DFT results

| Crystal | Space group | System | expt. | Functional | Remark | Result |
|---|---|---|---|---|---|---|
| V₂MoO₈ | Cmm2, No. 35 | - | a = 3.62, b = 19.4, c = 4.13 Å (diffraction, on the paper's own axes) | r2SCAN meta-GGA | - | cell length a 3.655 Å; lattice constant b 19.21 Å; unit cell dimension c 4.074 Å; volumetric mass density 3.783 g/cm³; mean nearest-neighbor separation 1.729 Å |
| Sc₆NiZn₅ | Immm, No. 71 | - | - | PET-OMat-S (machine-learned potential) | - | formation enthalpy -0.40 eV per atom |
| tetragonal YSi₂ | - | +0.5% biaxial strain parallel to (110) | - | r2SCAN meta-GGA | - | strain along the (110) plane normal -0.349 % |
| MnAu₂Sn | Fm3̄m, No. 225 | - | - | MS2 | - | net magnetic moment μ 1.08 Bohr magnetons per atom |
| Cd₂Hg₂ZnSe₅ | I4̄m2, No. 119 | - | - | Stillinger-Weber (force field) | without LO-TO splitting | highest-frequency Γ mode without LO–TO splitting 306 1/cm |
| In2Ge2O7 | Fd-3m | - | - | HSE06 hybrid DFT | - | cell length a 9.724 Å; volumetric mass density 7.034 g/cm³; mean nearest-neighbor separation 1.942 Å; minimum first-shell distance around Ge 1.881 Å; largest Ge–ligand distance in the first coordination shell 1.881 Å |
| V₂NiRh | Cmcm, No. 63 | +2% axial strain in the [100] direction | - | MACE-MPA-0 (machine-learned potential) | - | cell volume per atom 13.0 Å³/atom |
| Fe₈Au | Immm, No. 71 | non-spin-polarized | - | HSE03 | doubtful: it includes the strain energy of another functional's geometry | energy relative to the ferromagnetically initialized state 2007 meV per Fe atom |
| C₆H₄FNO | P2₁, No. 4 | - | - | rVV10 | - | cell volume per atom 9.9 Å³/atom |
| Nb2Sn2S7Se | P3m1 | - | - | r2SCAN meta-GGA | doubtful: it includes the strain energy of another functional's geometry | formation enthalpy -0.79 eV per atom |
| CO2 | P42/mnm | - | - | rVV10 | - | lowest optical phonon frequency at Γ (imaginary shown as negative) 101.1 1/cm |
| HfAuCuIn | F-43m | on the lattice of HfPdCuIn | - | GGA-PBEsol | doubtful | average band velocity magnitude at EF 7.097 10⁵ m/s |